First-principles data

Crystal  Space group  System  Method  Net moment [μB/atom]  experimental value
FeB4  Pnnm  (010) surface, 7.9 Å film  DFT (LDA)  0.04  -
TaNbV<sub>2</sub>O<sub>8</sub>  P-1  -  DFT-PBE  0.33  -
CoCu<sub>2</sub>  I4/mmm  -  DFT-r2SCAN  0.57  -
Co3Ni  P4/mmm  (110) surface, 5.2 Å film  DFT-PBEsol  1.47  -
FeCoB  Fmmm  (110) slab, 3.6 Å film  DFT-PBEsol  1.11  -
CoAl  R-3m  -  DFT-PBE  0.67  -
HfZr  -  (11-20)-cut slab, about 10 Å thick, with Fe for the outermost Hf  DFT-PBE  0.02  -
FeCoNi  P3m1  -  PW91  1.66  Fe0.3333Co0.3333Ni0.3333 (alloy, Fm-3m): saturation moment per atom 1.7 μB (5 K, SQUID magnetometry)